Calculations on Li₅PO in F-43m, no. 216 with PBE yield a calculated electronic band gap of 0.7 eV.
With r2SCAN, we obtain for CsCl-type rubidium iodide in Pm-3m, no. 221 ((001) biaxial strain, ε = +1%) a calculated electronic band gap of 4.1 eV. Measurements on unstrained RbI (Fm-3m) find a band gap of 5.8 eV.
Calculations on PbSb₂S₂Te₂ in R3m, no. 160 with rev-vdW-DF2 (remark: doubtful: the gap is so narrow that the bands may be crossed or inverted) yield a calculated electronic band gap of 0.1 eV.
With PBE, we obtain for WMoGeSi₃ in Amm2, no. 38 ((100) biaxial strain, ε = +1%) a calculated electronic band gap of 0.0 eV.